First-principles data

crystal	space group	system	theory	remark	result	measured
MgO	P63/m	-	r²SCAN	-	V/N 14 Å3/atom	MgO (Fm-3m): volume = 9.31 Å³/atom (296 K, diffraction)
TaWRu	Amm2	-	SevenNet-0 (machine-learned potential)	without LO-TO splitting	maximum zone-center phonon frequency (no LO-TO splitting) 190 cm⁻¹	-
Cs3RbCu2AsP	Pm	-	vdW-DF3-opt1	-	formation energy from the elements -0.4 eV per atom	-
Y2CoZnC	P4/mmm	-	PBEsol	-	calculated bandgap 0.0 eV	-
SrLaPSe	R3m	-0.8% (0001) biaxial strain	MS2	-	V/N 29 Å3/atom	-
MoFe3Si2	P4/mmm	-	SCAN	-	calculated bandgap 0.0 eV	-
Hg4ZnSe2Te3	R3m	-1% (11-20) biaxial strain	Stillinger-Weber (force field)	-	min. optical phonon freq. at Γ (imag. as negative) 23.78 cm⁻¹	-
TaSe2	R-3m	+2.25% shear strain between [1-100] and [11-20]	r2SCAN+rVV10	-	mean density of states in a window of roughly ±0.2 eV centred on E_F 0.533 states/eV per atom; Fermi velocity averaged over the Fermi surface 5.065 10⁵ m/s	-
3R-NbS2	-	under +0.75% shear between [11-20] and [1-100]	r2SCAN+D3(BJ)	-	min. optical phonon freq. at Γ (imag. as negative) 219.1 cm⁻¹	-
Hf4AgGa	I422	-	r²SCAN	-	V/N 20 Å3/atom	-
Li2ZnCl2Br2	Cmmm	-	HSE06	-	bulk modulus B_0 25 GPa	-
Li4IClBr2	I-4	-	LDA	-	calculated bandgap 4.2 eV	-